Calculated properties

La3Cu4ScO8 in P63/mmc
functional: r2SCAN
bulk modulus K: 116 GPa

LiAl5S8 in P4_332
functional: r2SCAN
bulk modulus K: 91 GPa

CaMg4PdAl in Cmcm
functional: r2SCAN
bulk modulus K: 50 GPa

Li3Se4 in P-6m2
functional: r2SCAN+D4
bulk modulus K: 32 GPa

ZrTe in P4/nmm
functional: r2SCAN+D4
bulk modulus K: 49 GPa

Sm2O3 in C2/m
functional: r2SCAN
bulk modulus K: 143 GPa
observed: bulk modulus 153 GPa (powder, pressure-volume equation of state)

CsTi6Ge2Si4Te6 in Fmmm
functional: r2SCAN
bulk modulus K: 35 GPa

TiNb3Te3I5 in Cm
functional: r2SCAN+rVV10
bulk modulus K: 28 GPa

Cs2Se2S in Pmc2_1
functional: r2SCAN
bulk modulus K: 13 GPa

CsCaWReO8 in P2/c
functional: r2SCAN
bulk modulus K: 39 GPa

Al9O3N7 in R3m
functional: r2SCAN
bulk modulus K: 211 GPa

BaZr2CoNiBiSb2 in P3m1
functional: r2SCAN
bulk modulus K: 80 GPa

Ba2RuH6 in Fm-3m
functional: r2SCAN
bulk modulus K: 45 GPa

CsLiV2Si4O12 in C2/m
functional: r2SCAN+U
bulk modulus K: 71 GPa

La2CuSi3 in P-6m2
functional: r2SCAN
bulk modulus K: 87 GPa

MnCd2In4Pb2 in C2/m
functional: r2SCAN
bulk modulus K: 45 GPa

Ho3O3(AsO4) in C2/m
functional: r2SCAN
bulk modulus K: 126 GPa

Be2PoTe in P-4m2
functional: r2SCAN+rVV10
bulk modulus K: 57 GPa

Mg3Ga2SiO8 in P4332
functional: r2SCAN
bulk modulus K: 198 GPa

V2GaN in P63/mmc
functional: r2SCAN
bulk modulus K: 159 GPa

WAl2C2 in P-6m2
functional: r2SCAN
bulk modulus K: 205 GPa

KBaYS3 in C2/m
functional: r2SCAN
bulk modulus K: 47 GPa

LiMgTi2NbC2O3 in R3m
functional: r2SCAN
bulk modulus K: 168 GPa

MnFe3(PO4)4 in Pc
functional: r2SCAN+U
bulk modulus K: 58 GPa